Calculated properties

| crystal | symmetry | case | measured | functional | remark | result |
|---|---|---|---|---|---|---|
| intermetallic Cu5Co7 | P3m1, no. 156 | - | - | LDA | - | magnetization M 0.9 μB per atom |
| Al3 Cu3 S5 Se1 | P31m, no. 157 | - | - | PET-OMat-S (machine-learned potential) | - | lowest optical-branch frequency at the BZ center (negative for an imaginary mode) 49.32 1/cm |
| potassium thallium oxide KTlO | C2/m, no. 12 | - | volume = 23.41 Å³/atom (diffraction) | r2SCAN | - | volume per atom 23 Å³/atom |
| PdNb2S6 | C2/m | +2% uniaxial strain along [010] | - | HSE06+D3(BJ) | doubtful | calculated E_gap 0.3 eV |
| MnCu2 | Cmcm | - | - | PBEsol | - | volume per atom 12 Å³/atom |
| S1 Te7 W4 | Pm, no. 6 | (001) biaxial strain, ε_∥ = +1.5%, ε_⊥ = 0 | - | optB88-vdW | - | DOS within ~0.4 eV of E_F 0.290 states/eV per atom |
| CdSiCl6 | R-3 | - | - | HSE06 | - | calculated direct gap E_g,dir 3.820 eV; G_VRH 15.69 GPa; E_VRH 39.97 GPa; elastic stiffness constant C11 44.49 GPa; elastic stiffness constant C12 13.94 GPa; elastic stiffness constant C13 22.11 GPa |
| intermetallic IrCo5 | P-62m, no. 189 | +3.6% [1-100]/[0001] shear strain | - | PBEsol | - | DOS within ~0.2 eV of E_F 1.230 states/eV per atom; spin polarization near E_F -8.50 %; maximum spin magnetic moment on a single atom 1.652 Bohr magnetons; elastic strain energy 5.130 meV atom⁻¹; shear stress τ 4.085 GPa |
| Ir3Co4 | Immm | - | - | PBEsol | - | volume per atom 12 Å³/atom |
| barium lead tin oxide BaPbSn2O6 | Amm2, no. 38 | -1% equibiaxial strain in (001) | - | PBEsol | - | electron effective mass m* 0.26 mₑ |
| intermetallic NbIr2Al | Fm-3m, no. 225 | - | - | PBEsol | - | volume per atom 15 Å³/atom |
| intermetallic Ba3LaTa4Ir4 | I4mm, no. 107 | lattice fixed to that of Ba3SrTa4Ir4 | - | SG4 | - | DOS within ~0.4 eV of E_F 0.947 states/eV per atom |
| C5 Si2 Ti2 W1 | P3m1, no. 156 | - | - | PBEsol | - | reflectance at 589 nm 37.04 %; index of refraction at 589 nm 3.596; extinction coefficient k at 589 nm 1.312; index of refraction at 193 nm 2.136; extinction coefficient k at 193 nm 2.012 |
| intermetallic V2Ir3Ag | P4/mmm, no. 123 | - | - | r2SCAN | - | ρ 14.99 g/cc; mean distance to the closest neighbouring atom 2.601 angstrom; lattice parameter a 2.810 angstrom; c 11.03 angstrom; mean distance between the silver site and the 12 closest atoms 2.887 angstrom |
| intermetallic Rh5Cu2 | Immm, no. 71 | -2.4% [001] uniaxial strain | - | HSE06 | - | calculated E_gap 0.0 eV |
| vanadium cobalt silicide V6CoSi7 | P4/mmm, no. 123 | - | - | PET-OMat-S (machine-learned potential) | - | volume per atom 13 Å³/atom |
| Ba2Pd2SeS3 | Ima2 | - | - | PBEsol | - | enthalpy of formation -1.3 eV/atom |
| intermetallic Ti8CuPdZn2 | I4/mmm, no. 139 | - | - | HSE06 | doubtful: it includes the strain energy of another functional's geometry | enthalpy of formation -0.2 eV/atom |
| barium nickel platinum phosphide Ba2Ni3PtP8 | P-4m2, no. 115 | - | - | LDA | - | DOS within ~0.4 eV of E_F 0.363 states/eV per atom |
| Cu2SiTe3 | Cc | - | Cu2SiTe3 (cubic): density = 5.47 g/cm³ (possibly tetragonal) | r2SCAN | - | lattice parameter a 7.227 angstrom; b lattice parameter 12.60 angstrom; c 7.245 angstrom; ρ 5.729 g/cc; mean distance to the closest neighbouring atom 2.539 angstrom; conventional unit cell angle β 109.0 degrees |
| Cl1 Cr2 I1 Se2 | Pmm2, no. 25 | +2% equibiaxial strain in (001) | - | LDA+U | - | magnetization M 1.0 μB per atom |
| K2CaPbCl6 | Fm-3m | - | - | DSH | - | calculated direct gap E_g,dir 6.849 eV; median energy of optical transitions 10.95 eV |
| intermetallic Hf2Pd3Au4 | C2/m, no. 12 | - | - | LDA | doubtful: it includes the strain energy of another functional's geometry | enthalpy of formation -0.6 eV/atom |
| YWO4 | I41/a | - | - | r2SCAN | - | volume per atom 12 Å³/atom |